Benchmark for C6H10FNO4 (P-1)

Volume: calculated: r2SCAN+rVV10 8.57 Å³/atom | measured: 9.07 Å³/atom (120 K, diffraction)